First-principles data

Q: What does PBEsol give for KPdH [Cmcm]?
A: The mean atomic volume is 21.6 Å³ per atom.

Task: estimate the PBEsol result for HfTi4C2N3 [I4mm].
Answer: bulk elastic modulus 275 GPa

Task: estimate the r²SCAN result for C substituting for N in ScHfN2 [P63/mmc] (1 in 16).
Answer: average DOS within approximately ±0.4 eV of the Fermi level 0.250 states/eV per atom

Q: What does PET-OMAD-S (machine-learned potential) give for the (010) surface of In2F3 [C2/m] (8.6 Å film)?
A: The γ_surf is 0.27 J m-2.

Task: estimate the PBEsol result for Sn incorporated on the In sublattice (4-fold site) in tetragonal indium monotelluride [I4/mcm] (sublattice concentration 1/16) (remark: doubtful: the moment doesn't fit the electron count, so bands are partly filled on this k-mesh).
Answer: cell spin magnetic moment 0.749 μB and maximum atom-resolved spin moment 0.082 μB

Task: estimate the PBEsol result for FeCo6Ni2 [C2/m].
Answer: magnetization M 1.49 μB/atom

Task: estimate the HSE12 result for PrMnGe [P4/nmm].
Answer: magnetization M 2.29 μB/atom

Task: estimate the HSE06 result for Ni substituting for Te (4-fold site) in Ga2Te5 [I4/m] (1 in 20).
Answer: theoretical widest gap in the density of states around EF 1.681 eV and theoretical HOMO-LUMO gap 1.681 eV
Experiment gives Ga2Te5 (I4/m) a smallest direct gap of 1.36 eV (film, optical absorption corrected for scattering).

Q: What does PBEsol give for CaLaAsSe(11-20) surface [R3m] (t_film = 6.4 Å)?
A: The valence band maximum below the vacuum level is 3.50 eV.

Q: What does N12 give for Mo2V2S5Te3 [P3m1]?
A: The average DOS within approximately ±0.4 eV of the Fermi level is 0.484 states/eV per atom, the spin polarisation in the vicinity of the Fermi level is -12.89 % and the maximum atom-resolved spin moment is 0.601 μB.

Task: estimate the r2SCAN+SOC result for Zr incorporated on the La sublattice (15-fold site) in LaPtSn2 [P21/m] (sublattice concentration 1/8) (remark: doubtful: it includes the strain energy of another functional's geometry).
Answer: energy of substitution 1.77 eV

Task: estimate the r2SCAN+SOC result for Ga incorporated on the Cd sublattice in chalcopyrite cadmium germanium arsenide (sublattice concentration 1/8) (remark: doubtful: it includes the strain energy of another functional's geometry).
Answer: energy of substitution 0.39 eV

Q: What does LDA give for the (10-10) surface of magnesium sulphide (MgS) [P63mc] (t_film = 3.5 Å)?
A: The CBM depth below vacuum is 3.78 eV.

Task: estimate the mBEEF result for YSc2Cu(110) surface [Cmcm] (t_film = 12.7 Å) (remark: doubtful: it includes the strain energy of another functional's geometry).
Answer: γ_surf 1.34 J m-2

Q: What does LDA give for a slab model of the (001) surface of MgZr (~10 Å thick ({100} of the parent cubic lattice), outermost Mg replaced by Ag)?
A: The E_vac − EF is 4.05 eV.

Task: estimate the r²SCAN result for Ni4In2SnBi5 [P-42m].
Answer: average DOS within approximately ±0.4 eV of the Fermi level 0.521 states/eV per atom and ΔH_mix relative to Ni2InSn3 (P42/mcm) and Ni2InBi3 (P42/mcm) 22.45 meV per atom

Task: estimate the PBEsol result for FePt4(10-11) surface [R-3m] (t_film = 7.1 Å).
Answer: E_vac − EF 5.58 eV

Task: estimate the r²SCAN result for SrNiIn4 [Cmcm].
Answer: lattice parameter along the a axis 4.496 angstrom, lattice constant b 17.13 angstrom, unit cell dimension c 7.323 angstrom, crystal density 7.132 g/cm^3, mean nearest-neighbour distance 2.817 angstrom and shortest interatomic distance 2.550 angstrom

Q: What does LDA give for α-cristobalite GeO2 [P41212]?
A: The theoretical widest gap in the density of states around EF is 3.383 eV and the theoretical HOMO-LUMO gap is 3.383 eV.
When GeO2 (rutile, P42/mnm) is measured, the band gap is 4.6 eV (single crystal, spectroscopic ellipsometry).

Q: What does rVV10 give for a sheet of ZrTiSnS6 [R3] (1 layer) (remark: doubtful)?
A: The valence band maximum below the vacuum level is 6.64 eV.

Task: estimate the MACE-MPA-0 (machine-learned potential) result for CrPd4Au4 [I4/mmm] (remark: not the ground state).
Answer: elastic tensor component C44 58.05 GPa, Poisson's ratio (Voigt–Reuss–Hill average) 0.363, longitudinal wave velocity of the polycrystalline aggregate 3.691 km s⁻¹, transverse sound velocity vt of the polycrystalline aggregate 1.714 km s⁻¹ and Debye temperature from elastic wave velocities 225.6 K

Task: estimate the optPBE-vdW result for Zr2Zn3 [Fdd2].
Answer: average DOS within approximately ±0.2 eV of the Fermi level 0.988 states/eV per atom

Task: estimate the r²SCAN result for ordered IrIn0.5Ga0.5(110) surface [P4/mmm] (t_film = 6.3 Å).
Answer: mean nearest-neighbour distance 2.622 angstrom, distance between the top and bottom atomic planes of the slab 4.703 angstrom and shortest interatomic distance 2.497 angstrom

Q: What does r²SCAN give for a neutral Se monovacancy (next to 1 Cd, 1 Mg and 2 Zn) in MgCdZnSe3 [Cm] (supercell size: 36 atoms)?
A: The theoretical widest gap in the density of states around EF is 2.056 eV and the theoretical HOMO-LUMO gap is 2.056 eV.

Task: estimate the PBEsol result for FeIr3Ag2Rh10 [Pmm2] (far pair) (remark: doubtful).
Answer: cell spin magnetic moment 3.631 μB

Task: estimate the HSE06 result for P incorporated on the C sublattice (next to 6 Nb) in Nb3WAl2C2 [P3m1] (sublattice concentration 1/8).
Answer: energy of substitution 1.78 eV

Q: What does OFR2 give for Ga incorporated on the Co sublattice (site 1 of 2) in Sc4FeCo3 [I4/mmm] (sublattice concentration 1/12) (remark: doubtful: it includes the strain energy of another functional's geometry)?
A: The energy of substitution is -0.37 eV.

Q: What does HSE06 give for the (010) surface of In3AsS3 [Cm] (6.1 Å film)?
A: The mean nearest-neighbour distance is 2.428 angstrom, the distance between the top and bottom atomic planes of the slab is 6.546 angstrom and the shortest interatomic distance is 2.360 angstrom.

Task: estimate the HSE06 result for HfMoSb4(010) surface [Cm] (t_film = 5.4 Å) (remark: doubtful: it includes the strain energy of another functional's geometry).
Answer: γ_surf 1.32 J m-2

Q: What does PBEsol give for a neutral Si monovacancy (site 1 of 2) in a sheet of silicon diarsenide (SiAs2) (As-rich environment, 48 atoms per supercell)?
A: The formation energy is 2.24 eV.

Q: What does r²SCAN give for BaPd2P4(100) surface [I4/mmm] (t_film = 6.8 Å)?
A: The γ_surf is 0.57 J m-2.

Q: What does PBEsol+D3(BJ) give for the (100) surface of KBH4 [P42/nmc] (11.6 Å film)?
A: The CBM depth below vacuum is 0.60 eV.